Simulation summary

Li1 Pd2 Y1 (Fm$\bar{3}$m) / r²SCAN / magnetization M 0.00 μ_B/atom
Li6 O11 Sr3 Ta2 (Pmma) / G0W0 from r²SCAN / min. E$_g$^dir (G0W0, r2SCAN start) 6.87 eV / difference between the direct and fundamental band gaps (G0W0 from r2SCAN) 0.13 eV
L10 AgAu (P4/mmm), (201) surface / r²SCAN / E$_{vac}$ − E$_F$ 4.59 eV
As1 Ir1 Se1 (P2$_1$3) / r²SCAN+rVV10 / volume 17.6 Å^3/atom
Si: silicon with 3 C and 2 N added, structure 7a8fad / our DFT code (PBEsol) / relative energy (starting structure = 0) -3.77 eV
Sc$_3$Si$_5$-contacted silicon with 1/3 In occupancy of plane 1 at a doping level of 3×10²⁰/cm³ / our DFT code (PBE) / electron barrier Φ$_e$ 0.249 eV / ideal work of separation 2.60 J/m2 / Fermi-level depth (in the slab's own bands) 0.00 eV / log10 of the p-type specific contact resistance -8.80 Ω cm²
(01$\bar{1}$2) As1 Ba2 surface (P$\bar{3}$m1) / PBE / E$_{surf}$ 0.27 J/m2
LiZr2Te3 (P63/mmc) / r²SCAN+rVV10 / magnetization M 0.00 μ_B/atom
Li1 Mg3 (P6$_3$/mmc) / r²SCAN / formation enthalpy -0.03 eV/atom
H6 Ra2 Ru1 (Fm$\bar{3}$m) / r²SCAN+rVV10 / K 43 GPa / shear elastic modulus 20 GPa / E-modulus 53 GPa
(0001) Ag2 Ba1 Ge4 Th3 surface (R$\bar{3}$m), alternative termination / r²SCAN / E$_{surf}$ 0.99 J/m2
HfN/2.1 nm HfO$_2$/0.5 nm SiO$_2$ gate stack whose O layer contains 2 C and 1 N / PBEsol interface line-up with HSE06 oxide band edges / effective work function of the gate electrode (Φ$_m$,eff) 4.38 eV
(110) As1 Ba1 Cs1 surface (F$\bar{4}$3m) / r²SCAN+rVV10 / ionization energy 2.51 eV
Al1 C2 Li1 O6 (R$\bar{3}$), compare: mixture / PBE / PBE-optimized volume 9.07 Å^3/atom / PBE formation energy -1.925 eV/atom
Be1 Bi1 Hf1 (Cmcm) / r²SCAN+rVV10 / formation enthalpy -0.29 eV/atom
F2 S1 Th1 (Pmmn) / r²SCAN / formation enthalpy -3.67 eV/atom
CaZrO3 (R-3) / r²SCAN+rVV10 / calculated density 4.40 g cm⁻³ / formation energy ΔE$_{cp}$ relative to the most competing phases 25 meV/atom / atomization energy per atom 6.97 eV/atom; vs expt.: CaZrO3 (perovskite type, Pnma): density 4.621 g/cm³ (X-ray cell volume)
NbC on 14 monolayers of aluminum nitride on GaN at a strain of −2% with indium in channel monolayer 3 / our DFT code (PBE) (remark: planes in order from the GaN) / sheet carrier concentration 25.6 10¹²/cm² / averaged barrier height φ$_{avg}$ 2.10 eV / smallest out-of-plane buckling of a nitride atomic layer 0.60 Å / depth of the confined electron gas 5.92 Å / sub-band separation 1.14 eV
B2 Li1 P1 S2 (I$\bar{4}$m2) / r²SCAN+rVV10 / shear elastic modulus 54 GPa / E-modulus 137 GPa
(001) As1 La1 Pb1 Th1 surface (P4/nmm) / r²SCAN (remark: on (001), nearest to Th) / energy of dissociatively adsorbed H$_2$ with adjacent fragments, using the r²SCAN functional 0.21 eV
As6 Co4 K3 W2 (I4/mmm) / r²SCAN / calculated density 6.40 g cm⁻³ / atomization energy per atom 3.97 eV/atom / total DOS at the Fermi energy 0.246 per eV per atom
(0001) S3 Sc2 surface (R$\bar{3}$c) / HSE06, with the vacuum from r²SCAN / IP (HSE06) 8.09 eV / E$_{vac}$ − E$_C$ (HSE06) 5.50 eV
Ag1 La2 Mg3 (P4$_3$32), ion: H, by: interstitial, directions: 3 / r²SCAN (on a learned potential's structures, which DFT didn't relax again where its forces were small, with any size correction from that potential's own relaxations) / migration energy E$_m$ for 3D diffusion of H_i 0.18 eV
Cr³⁺-doped Rb$_2$KGaCl$_6$ / our DFT code and PySCF (periodic CASCI) / E(²E_g) 1.698 eV / ⁴T_2 vertical excitation energy 1.449 eV / E$_{em}$ 1.130 eV
N2 S1 Zr2 (P$\bar{3}$m1) / r²SCAN+rVV10 / magnetization M 0.00 μ_B/atom
Cl1 Ga1 (C2/m) / r²SCAN+rVV10 / electron effective mass 0.54 m_e
wurtzite MgS (P6$_3$mc) / r²SCAN / volume 22.7 Å^3/atom; vs expt.: MgS (Fm-3m): volume 17.61 Å³/atom (diffraction)
ordered Mg$_{0.5}$Zn$_{0.5}$O (C2/m), share: 38 / HSE06 with 38% exact exchange / energy gap E$_g$ from HSE06 with a mixing parameter of 38% 5.02 eV; vs expt.: Mg0.5Zn0.5O (alloy): band gap 4.5 eV (film)
10% CdTe-alloyed ZnTe:As (N_As = 10^17.5 cm⁻³, T$_{growth}$ = 500 °C, anion share = 0) / VASP (PBEsol) / log₁₀ of the valence-band hole concentration in cm⁻³ 17.42 / dopant chemical potential relative to saturation -0.721 eV
Li2SiTeO6 (P-1) / PBE / formation enthalpy -1.83 eV/atom
InAsO4·H2O (P-1) / HSE06 / computed energy gap 4.36 eV
(001) Ba1 Pt2 Si2 surface (I4/mmm) / r²SCAN / E$_{vac}$ − E$_F$ 1.34 eV